Within AK13, NaCaLuH6 (P-6) (-1% biaxial strain in the (0001) plane) is found to have a theoretical E_g (direct) of 5.302 eV.
Within DD-r2SCANH, BS (R3m, rhombohedral) is found to have a theoretical E_g (direct) of 4.566 eV.
zinc-blende ZnS (F-43m) (-2% uniaxial strain along [001]) was studied in HSE06, where its theoretical E_g (direct) equals 3.344 eV. In the lab, ZnS (sphalerite, F-43m) shows a band gap of 3.8 eV (p-type).
Zn2CdMg2Se5 (I-4m2, tetragonal) was studied in r2SCAN, where its theoretical E_g (direct) equals 1.985 eV.
Ga2InP3 (I-4m2, tetragonal) (-2.4% biaxial strain in the (001) plane) was studied in HSE06, where its theoretical E_g (direct) equals 2.166 eV, its energy relative to the unstrained structure equals 10.90 meV per atom and its mean biaxial stress (tension positive) equals -3.346 GPa.
Within r2SCAN, CdRb2F2Br2 (I4/mmm, tetragonal) (on the lattice of Rb2CdF2Cl2) is found to have a theoretical E_g (direct) of 3.991 eV.
CsK3Cl4 (Cmmm) (+4.5% biaxial strain in the (010) plane) was studied in PBEsol, where its theoretical E_g (direct) equals 4.691 eV.
Within LDA, half-Heusler CaLiP (F-43m, cubic) is found to have a theoretical E_g (direct) of 2.043 eV.
CaSb2SnO6 (R3) was studied in rev-vdW-DF2, where its theoretical E_g (direct) equals 3.202 eV.
Within r2SCAN, Zn2GeSiN4 (I-42m, tetragonal) (-2% uniaxial strain along [001]) is found to have a theoretical E_g (direct) of 2.302 eV.
Al3BP3As (Pmm2, orthorhombic) (+0.75% biaxial strain in the (001) plane) was studied in DD-RSH-CAM, where its theoretical E_g (direct) equals 1.585 eV.
Within r2SCAN+rVV10, Al3Ga4InSb8 (R3m, rhombohedral) is found to have a theoretical E_g (direct) of 0.394 eV.
Within HSE06, KSeO2H (P2_1/m, monoclinic) is found to have a theoretical E_g (direct) of 4.068 eV, a modulus of rigidity (Hill average) of 7.32 GPa, a Young's modulus (Voigt–Reuss–Hill average) of 18.33 GPa, a ν_H of 0.252, a polycrystalline longitudinal sound velocity of 2.836 km s⁻¹ and an isotropic aggregate V_S of 1.633 km s⁻¹.
Al5P3AsSb (R3m) (on the lattice of Ga5P3AsSb) was studied in HSE06, where its theoretical E_g (direct) equals 1.470 eV.
Within DD-r2SCANH, pyrite-type MgO2 is found to have a theoretical E_g (direct) of 9.119 eV. As measured, MgO2 (Pa-3) has an optical gap of 4.41 eV (nanostructure, UV-Vis absorption).
Within MS-B86bl, Zn2MgO3 (I4/mmm, tetragonal) (+1.6% biaxial strain in the (001) plane) is found to have a theoretical E_g (direct) of 2.603 eV. Experimentally, Zn2MgO3 (alloy, P63mc) has a band gap of 3.99 eV (film, optical transmission).
Within sX-LDA, AlBa2O3Cl (P4/nmm, tetragonal) is found to have a theoretical E_g (direct) of 4.876 eV.
Within HSE06, Al7GaAs8 (P3m1, trigonal) is found to have a theoretical E_g (direct) of 2.092 eV.
Within PBEsol, Mg3Sb2 (P-3m1) (+1.5% uniaxial strain along [0001], other dimensions held) is found to have a theoretical E_g (direct) of 1.093 eV.
fluorite-type SrCl2 (Fm-3m, cubic) (-2.4% uniaxial strain along [110]) was studied in HSE06+D3, where its theoretical E_g (direct) equals 6.818 eV, its energy relative to the unstrained structure equals 1.747 meV per atom and its uniaxial stress (tension positive) equals -0.741 GPa. In the lab, unstrained SrCl2 (Fm-3m) shows a band gap of 7.5 eV (Cl K and L2).
Within HISS+SOC, SnHf2S5Te (P1, triclinic) is found to have a theoretical E_g (direct) of 1.688 eV.
Within HSE06, chalcopyrite ZnSiSb2 (-0.5% biaxial strain in the (100) plane) is found to have a theoretical E_g (direct) of 1.319 eV, an energy relative to the unstrained structure of 0.404 meV per atom and a mean biaxial stress (tension positive) of -0.474 GPa.
Al3BP3N (Pmm2) was studied in HSE06, where its theoretical E_g (direct) equals 1.205 eV.
Within LDA, Cu2CdHfSe2Te2 (Fmm2) (+1% biaxial strain in the (001) plane) is found to have a theoretical E_g (direct) of 0.791 eV.
Al5P3As2 (I-4m2, tetragonal) was studied in HSE06, where its theoretical E_g (direct) equals 2.325 eV.
Within rVV10, In2SrI4 (C2/m, monoclinic) (-2.4% biaxial strain in the (010) plane, other dimensions held) is found to have a theoretical E_g (direct) of 2.362 eV.
Within DD-r2SCANH, Al3P2As (Imm2) is found to have a theoretical E_g (direct) of 2.500 eV.
Within HSE06, Hg5CdS2Se4 (P1, triclinic) (+1% biaxial strain in the (001) plane) is found to have a theoretical E_g (direct) of 0.211 eV.
GaB4P5 (R3m, rhombohedral) was studied in HISS (remark: doubtful), where its theoretical E_g (direct) equals 2.448 eV.
2H-MoTe2 (P63/mmc) (+2.4% shear strain between [11-20] and [0001]) was studied in r2SCAN+rVV10, where its theoretical E_g (direct) equals 1.084 eV. In the lab, unstrained MoTe2 (P63/mmc) shows a smallest direct gap of 1.03 eV (room-temperature photoluminescence).
Within evGW0@r2SCAN, SiC (Imm2, orthorhombic) is found to have a theoretical E_g (direct) of 2.618 eV. When SiC (cubic, F-43m) is measured, the smallest direct gap is 6.0 eV (300 K).
ZnO (+4.5% shear strain between [0001] and [1-100]) was studied in HSEsol, where its theoretical E_g (direct) equals 2.337 eV. In experiments on unstrained ZnO (P63mc), the band gap is 3.35 eV (300 K).